Computed values

HfNbAlC [P-3m1] by DFT-PBE => cell volume per atom 15.7 Å3/atom
Se [P3121], +1% uniaxial strain along [11-20] by DFT (LDA) => energy difference ΔE with respect to the unstrained lattice 0.185 meV atom⁻¹, σ (uniaxial, tension positive) 0.297 GPa
Ag2CrO4 [Cmcm] by MACE-MPA-0 (machine-learned potential) (remark: without LO-TO splitting) => ω_max(Γ) 832 cm^-1
MnTiCl6, sheet by DFT-PBE => electron affinity (EA) 5.52 eV
1T-PtSe2 [P-3m1] by DFT (LDA) (remark: doubtful: it relaxed to a cell whose proportions differ from the given one's by over 8%) => near-Fermi-level density of states (DOS, window half-width ≈ 0.2 eV) 0.280 states/eV per atom, mean magnitude of the group velocity on the Fermi surface 4.788 10⁵ m/s
HfTiNb2N4 [P2/m], +1.5% biaxial strain in the (001) plane, other dimensions held by DFT (LDA) => calculated E_gap 0.00 eV
NaNbO3 [Pm] by DFT-HSE06 => calculated E_g^dir 4.357 eV; vs observed: NaNbO3 (Pbcm): smallest direct gap = 4.45 eV (295 K, spectroscopic ellipsometry)
Si2CO6 [C222] by HSE06@PBE => calculated E_g^dir 7.986 eV
Ge3C [Cm] by PET-MAD-S 1.6 (machine-learned potential) => enthalpy of formation 0.51 eV/atom
WMoP2Cl2 [P-6m2] by PBE+D3(BJ) => near-Fermi-level density of states (DOS, window half-width ≈ 0.2 eV) 0.672 states/eV per atom, isotropic shear modulus μ (Hill approximation) 32.12 GPa, E_VRH 83.19 GPa, elastic stiffness constant C11 156.0 GPa, elastic stiffness constant C12 88.01 GPa, elastic stiffness constant C13 32.97 GPa
FeCoNi2 [Pmm2] by EAM (force field) => isotropic shear modulus μ (Hill approximation) 63.62 GPa, E_VRH 168.5 GPa, Poisson's ratio (Voigt–Reuss–Hill average) 0.325, polycrystalline longitudinal elastic wave velocity v_l 5.322 km/s, speed of sound (shear waves, polycrystal) 2.713 km/s, Θ_D (elastic) 405.1 K
Zr3Se4S2, sheet by PW91 => calculated E_gap 0.58 eV